First-principles data

| crystal | space group | case | method | remark | result | experimental value |
|---|---|---|---|---|---|---|
| GaInSSe | - | nanosheet, -0.5% in-plane biaxial strain | PET-OMAD-S+D3(BJ) (machine-learned potential) | - | energy difference ΔE with respect to the unstrained lattice 0.419 meV atom⁻¹; mean normal membrane stress (tension positive) -0.446 N/m | - |
| Au4PbSnP4 | Amm2 | - | vdW-DF2 | - | E_f -0.04 eV atom⁻¹ | - |
| Sn2SbI | P-6m2 | - | PBEsol | - | E_f -0.22 eV atom⁻¹ | - |
| Al3RhRu4NbTi | Amm2 | - | PBEsol | - | density of states within about 0.2 eV of the Fermi energy 0.400 states/eV per atom | - |
| Ge7Sn | P3m1 | - | r2SCAN | - | E_f 0.05 eV atom⁻¹ | - |
| cubic Na3OCl | - | in the unit cell of Na3OBr | r2SCAN | - | calculated band gap Eg 2.42 eV | - |
| rutile ZnF2 | P4_2/mnm | - | PET-MAD-S 1.6+D3(BJ) (machine-learned potential) | - | V/N 11.4 Å³/atom | volume = 11.55 Å³/atom (diffraction) |
| HfZrTi2Mo2N6 | Pm | +1% biaxial strain in the (001) plane | PBE | - | density of states within about 0.4 eV of the Fermi energy 0.364 states/eV per atom; energy difference ΔE with respect to the unstrained lattice 2.711 meV atom⁻¹; mean in-plane stress σ∥ (positive = tensile) 4.207 GPa | - |
| Pb3ICl5 | - | nanosheet | HSE06@PBE | doubtful | electron affinity χ 3.76 eV | - |
| romarchite (SnO) | - | - | PBE+D3(BJ) | - | cell parameter a 3.838 Å; unit cell dimension c 4.747 Å; ρ_calc 6.400 g/cc; nearest-neighbor distance averaged over all atoms 2.243 Å; shortest O–X distance (X in the first shell) 2.243 Å; longest O–X distance (X = first-shell neighbor) 2.243 Å | a = 3.796 Å (litharge type (B10)), density = 6.45 g/cm³ (tetragonal, 298 K) |
| ZrHf3S5Se3 | Cm | -0.5% biaxial strain parallel to (100) | r2SCAN+D3(BJ) | - | V/N 23.4 Å³/atom | - |
| LaTaO4 | Cmc21 | +1.2% biaxial strain in the (001) plane | PET-OMAD-S+D3(BJ) (machine-learned potential) | - | energy difference ΔE with respect to the unstrained lattice 3.094 meV atom⁻¹; mean in-plane stress σ∥ (positive = tensile) 3.020 GPa | - |
| MgSiAs2O8 | Amm2 | - | TPSS | - | calculated minimum vertical band gap 2.558 eV | - |
| InGa6Sb7 | R3m | - | PET-OMat-S (machine-learned potential) | - | V/N 30.9 Å³/atom | - |
| chalcopyrite GaCuSe2 | - | - | MACE-MPA-0 (machine-learned potential) | - | E_f -0.50 eV atom⁻¹ | formation enthalpy = -316.6 kJ/mol |
| NbS2 | P-3m1 | - | GFN1-xTB (tight binding) | - | elastic stiffness constant C13 53.83 GPa; elastic stiffness constant C33 213.1 GPa; elastic stiffness constant C44 18.22 GPa; Hill-averaged Poisson ratio 0.329 | - |